HSE06 run on rhombohedral PtBi₂SnO₆ (R3, no. 146) finished: electronic density of states near the Fermi level (within about 0.2 eV) = 0.368 states/eV per atom
BEEF-vdW run on rhombohedral TaNi₄ (R3̄m, no. 166) finished: electronic density of states near the Fermi level (within about 0.2 eV) = 1.568 states/eV per atom, spin polarization ratio near the Fermi energy = -53.52 %, maximum local spin moment = 0.629 Bohr magnetons
LDA run on tetragonal Ni₇AlGe₂ (I4/mmm, no. 139), cell parameters taken from Pt₇AlGe₂ finished: electronic density of states near the Fermi level (within about 0.2 eV) = 0.785 states/eV per atom
HSE06 run on hexagonal Ti₅Ta (P6̄2m, no. 189), uniaxially strained by -2.4% along [0001] finished: electronic density of states near the Fermi level (within about 0.2 eV) = 0.896 states/eV per atom, total energy per atom referenced to zero strain = 6.138 meV atom⁻¹, longitudinal stress in uniaxial tension (+) or compression (−) = -4.738 GPa
r2SCAN run on tetragonal uranium disilicide (USi₂) (I4₁/amd, no. 141) finished: electronic density of states near the Fermi level (within about 0.2 eV) = 1.504 states/eV per atom
HSE06 run on Ti3Cu2Al (P4/mmm) finished: electronic density of states near the Fermi level (within about 0.2 eV) = 0.754 states/eV per atom, C11 = 125.6 GPa, C12 = 135.5 GPa, C13 = 118.6 GPa, C33 = 162.7 GPa, C44 = 67.15 GPa
r²SCAN+SOC run on hexagonal Fe₂GaC (P6₃/mmc, no. 194) (remark: not the ground state) finished: electronic density of states near the Fermi level (within about 0.2 eV) = 0.636 states/eV per atom, maximum local spin moment = 1.626 Bohr magnetons, maximum absolute site-resolved orbital moment m_orb = 0.009 Bohr magnetons
rVV10 run on trigonal VTaCTe₂ (P3m1, no. 156) finished: electronic density of states near the Fermi level (within about 0.2 eV) = 0.453 states/eV per atom
vdW-DF3-opt1 run on cubic Cd₆SnSiNF (F4̄3m, no. 216) (remark: doubtful) finished: electronic density of states near the Fermi level (within about 0.2 eV) = 0.342 states/eV per atom
PBEsol run on tetragonal MoFe₂Pt₃ (P4/mmm, no. 123), -1.6% equibiaxial strain in (001) finished: electronic density of states near the Fermi level (within about 0.2 eV) = 0.704 states/eV per atom, spin polarization ratio near the Fermi energy = -8.09 %, maximum local spin moment = 2.827 Bohr magnetons, average in-plane stress (σ_xx + σ_yy)/2 (tensile > 0) = -6.994 GPa
r2SCAN run on Mn3Pt (Pm-3m), spins parallel finished: electronic density of states near the Fermi level (within about 0.2 eV) = 0.748 states/eV per atom, avg. Fermi velocity v_F = 3.300 10⁵ m/s, spin polarization ratio near the Fermi energy = -62.53 %, maximum local spin moment = 3.940 Bohr magnetons [experiment: Mn3Pt (Pm-3m): ordered moment = 3 μB (for Mn, give or take 0.3, at 77 K, by neutron diffraction, on a powder)]
rev-vdW-DF2 run on trigonal TiPt₂S₂Se₄ (P3m1, no. 156) finished: electronic density of states near the Fermi level (within about 0.2 eV) = 0.238 states/eV per atom
HLE17 run on tetragonal Mg₄Pd₃In (P4/mmm, no. 123), +2.4% [001] uniaxial strain, lateral dimensions fixed finished: electronic density of states near the Fermi level (within about 0.2 eV) = 0.308 states/eV per atom
MGGAC run on tetragonal Ru₇Ir (P4/mmm, no. 123) finished: electronic density of states near the Fermi level (within about 0.2 eV) = 0.968 states/eV per atom, spin polarization ratio near the Fermi energy = -14.08 %, maximum local spin moment = 1.025 Bohr magnetons
MS-B86bl run on trigonal Nb₃WC₂N₂ (P3m1, no. 156) finished: electronic density of states near the Fermi level (within about 0.2 eV) = 0.232 states/eV per atom
r2SCAN run on cubic NbGaF₃ (Pm3̄m, no. 221) finished: electronic density of states near the Fermi level (within about 0.2 eV) = 1.271 states/eV per atom
PBEsol run on rhombohedral Y₄Zn₃Ga (R3̄m, no. 166), uniaxially strained by +3.6% along [11̄00] finished: electronic density of states near the Fermi level (within about 0.2 eV) = 0.950 states/eV per atom, total energy per atom referenced to zero strain = 8.250 meV atom⁻¹, longitudinal stress in uniaxial tension (+) or compression (−) = 3.307 GPa
SCAN run on hexagonal CdAuP (P6₃/mmc, no. 194), cell parameters taken from CaAuP finished: electronic density of states near the Fermi level (within about 0.2 eV) = 0.291 states/eV per atom
HSE06+D3(BJ) run on 1T-niobium diselenide, uniaxially strained by -2.4% along [112̄0] finished: electronic density of states near the Fermi level (within about 0.2 eV) = 0.395 states/eV per atom, avg. Fermi velocity v_F = 6.863 10⁵ m/s, total energy per atom referenced to zero strain = 5.828 meV atom⁻¹, longitudinal stress in uniaxial tension (+) or compression (−) = -4.016 GPa
r2SCAN run on Ga3B2N4Sb (Cm) finished: electronic density of states near the Fermi level (within about 0.2 eV) = 0.098 states/eV per atom
PBEsol run on A15 V₃Pd, +1.5% [111] uniaxial strain, lateral dimensions fixed finished: electronic density of states near the Fermi level (within about 0.2 eV) = 1.618 states/eV per atom, total energy per atom referenced to zero strain = 2.788 meV atom⁻¹, longitudinal stress in uniaxial tension (+) or compression (−) = 4.374 GPa
TPSS run on Ag2NiAu (P4/mmm), at 6 GPa (remark: doubtful: the average over energy may be far from the value at the Fermi level itself, and can even change the other way) finished: electronic density of states near the Fermi level (within about 0.2 eV) = 0.592 states/eV per atom
BLYP run on Lu3SiN (Cmcm) finished: electronic density of states near the Fermi level (within about 0.2 eV) = 0.772 states/eV per atom
PBEsol run on monoclinic Nb₃TaVN₅ (Cm, no. 8), +2% equibiaxial strain in (001) (remark: doubtful: the average over energy may be far from the value at the Fermi level itself, and can even change the other way) finished: electronic density of states near the Fermi level (within about 0.2 eV) = 0.136 states/eV per atom
PBEsol run on monoclinic HfTi₅Sn₂O (Cm, no. 8) finished: electronic density of states near the Fermi level (within about 0.2 eV) = 0.939 states/eV per atom
r2SCAN run on tetragonal Re₃Ge (I4/mmm, no. 139), cell parameters taken from Mn₃Ge finished: electronic density of states near the Fermi level (within about 0.2 eV) = 0.959 states/eV per atom, avg. Fermi velocity v_F = 4.659 10⁵ m/s
PBEsol run on tetragonal HfPd₂In (P4/mmm, no. 123) finished: electronic density of states near the Fermi level (within about 0.2 eV) = 0.568 states/eV per atom, G_H = 31.94 GPa, polycrystalline Young's modulus (Hill) = 89.72 GPa, C11 = 239.8 GPa, C12 = 97.09 GPa, C13 = 134.9 GPa
r2SCAN run on B20 PtAl, uniaxially strained by +1% along [110] finished: electronic density of states near the Fermi level (within about 0.2 eV) = 0.193 states/eV per atom, total energy per atom referenced to zero strain = 0.986 meV atom⁻¹, longitudinal stress in uniaxial tension (+) or compression (−) = 2.130 GPa
r2SCAN run on YRu2Cd3 (P6/mmm), at 5 GPa finished: electronic density of states near the Fermi level (within about 0.2 eV) = 0.915 states/eV per atom
r2SCAN run on Ca2CoPt3 (R-3m) (remark: not the ground state) finished: electronic density of states near the Fermi level (within about 0.2 eV) = 0.489 states/eV per atom, spin polarization ratio near the Fermi energy = -0.89 %, maximum local spin moment = 1.926 Bohr magnetons
TM run on Rh3IrAl4 (P4/mmm), +2% biaxial strain in the (110) plane finished: electronic density of states near the Fermi level (within about 0.2 eV) = 0.324 states/eV per atom
r²SCAN+D3(BJ) run on Nb3Te2 (I4/mmm), -0.75% uniaxial strain along [110] finished: electronic density of states near the Fermi level (within about 0.2 eV) = 0.450 states/eV per atom, total energy per atom referenced to zero strain = 0.874 meV atom⁻¹, longitudinal stress in uniaxial tension (+) or compression (−) = -1.567 GPa